At the SG4 level, Al2Te3 [I41md] (+1.2% uniaxial strain along [110]) shows a theoretical smallest direct gap of 1.748 eV. When unstrained Al2Te3 (hexagonal, P63mc) is measured, the band gap is 2.2 eV.
At the hybrid DFT (HSE06) level, AgTlSiSe4 [I-4] shows a theoretical smallest direct gap of 1.578 eV.
At the GW (G0W0@r2SCAN) level, Rb2KAg3Sb2 [R-3m] (+2% biaxial strain in the (10-10) plane, other dimensions held) shows a theoretical smallest direct gap of 2.039 eV.
According to mBJ, ReSTe [F-43m] (+2% biaxial strain in the (111) plane) (remark: doubtful: the gap is so narrow that the bands may be crossed or inverted) has a theoretical smallest direct gap of 0.567 eV.
According to HSE06+D3(BJ), CS14 [R-3m] (at 4.5 GPa) has a theoretical smallest direct gap of 3.143 eV.
At the hybrid DFT (HSE06) level, ZnN6 [C2] (at 2 GPa) shows a theoretical smallest direct gap of 4.533 eV and a median energy of the optical transitions of 7.148 eV.
At the hybrid DFT (HSE06) level, YInOSe2 [P4/nmm] shows a theoretical smallest direct gap of 1.677 eV.
According to SCAN, Ag3P11 [Cm] has a theoretical smallest direct gap of 1.475 eV.
At the HSE06+D3 level, C7H3F2As [P21/m] (at 4 GPa) shows a theoretical smallest direct gap of 2.978 eV.
According to HSE06+D3(BJ), Hf3ZrS5Se3 [P3m1] has a theoretical smallest direct gap of 1.751 eV.
At the hybrid DFT (HSE06) level, anatase-type ZrO2 shows a theoretical smallest direct gap of 5.825 eV and an energy relative to the Pbcn structure of -16.42 meV/atom. Measurements on ZrO2 (monoclinic, P21/c) find a smallest direct gap of 5.3 eV (electron energy loss spectroscopy).
At the TPSS level, rutile SnO2 [P42/mnm] shows a theoretical smallest direct gap of 1.282 eV. When it is measured, the band gap is 3.6 eV (n-type).